Formula	Space group	Case	observed	Functional	V/N [Å³ per atom]
MoRu3	P63/mmc	-	-	r²SCAN	14.0
NiNb₄Se₈ (nickel niobium selenide)	No. 194	-	-	r²SCAN	20.4
Ni3B	Pnma	no spin	Ni3B (Pnma): volume 9.48 Å³/atom (293 K, diffraction)	r²SCAN	9.2
Ti₄SiC₂	No. 63	-	-	r2SCAN+rVV10	12.6
Ba₃AlO₅ (barium aluminum oxide)	No. 62	-	-	r²SCAN	17.2
MgWF₆ (magnesium tungsten fluoride)	No. 148	-	-	r2SCAN+U	13.4
HfSb₂ (hafnium diantimonide)	No. 58	-	volume 24.00 Å³/atom (diffraction)	r²SCAN	24.3
SrNiIr intermetallic	No. 74	-	-	r²SCAN	17.8
La₂Ni₃Ge₅ (lanthanum nickel germanide)	No. 72	-	-	r²SCAN	17.6
BaLaO (barium lanthanum oxide)	No. 129	-	-	r²SCAN	39.0
Hf₃Co₈Cu intermetallic	No. 160	-	-	r²SCAN	13.1
Sr₈Nb₈O₂₄N	No. 47	spin-restricted	-	r²SCAN	12.8
ordered Hg₀.₇₅Zn₀.₂₅Te	No. 215	-	-	HSE06+D3	31.9
CuHg₂GaTe₄ (copper mercury gallium telluride)	No. 121	-	-	r2SCAN+rVV10	30.7
RbNaO	P4/nmm	-	-	r²SCAN	17.8
Tl₂HfTe₃ (thallium hafnium telluride)	No. 11	-	-	HSE	34.6
In₃MoO₇ (indium molybdenum oxide)	No. 4	-	-	r2SCAN+U	12.1
rocksalt barium telluride	No. 225	spin-restricted	BaTe (Fm-3m): volume 42.62 Å³/atom (diffraction)	r²SCAN	44.0
Co₂CuSn intermetallic	No. 139	-	-	r²SCAN	13.3
Cs₁₂Pb₁₁BeBr₂₄Cl₁₂	No. 1	-	-	r²SCAN	37.6
AgCu₂AsTe₄	No. 121	-	-	r2SCANh	27.9
Y₈Sc₁₈VN₂₇ (yttrium scandium vanadium nitride)	No. 12	-	-	r2SCANh	12.2
KZn₄P₃ (potassium zinc phosphide)	No. 166	-	volume 20.19 Å³/atom (200 K, diffraction)	r²SCAN	19.9
TcCo₂Ga₈ intermetallic	No. 65	-	-	r²SCAN	16.4
beta-magnesium sulfate	-	-	volume 11.35 Å³/atom (293 K, diffraction)	r²SCAN	11.3
Ca16Ge15SbO48	P-1	-	-	r2SCANh	10.5
Tb₅Zn₄In intermetallic	No. 123	-	-	r²SCAN	23.4
Fe₅B₆ (iron boride)	No. 65	-	-	r2SCAN+rVV10	7.8
Tm₆ReO₁₂ (thulium rhenium oxide)	No. 148	-	volume 13.15 Å³/atom (diffraction)	r²SCAN	12.8
Zn₈ScTi₇F₄₈ (zinc scandium titanium fluoride)	No. 148	-	-	r2SCAN0	13.1
CuPdSe2	Pmna	-	-	r2SCAN+rVV10	21.0
HoAg₈Al₇O₁₆ (holmium silver aluminum oxide)	No. 164	-	-	r2SCANh	11.6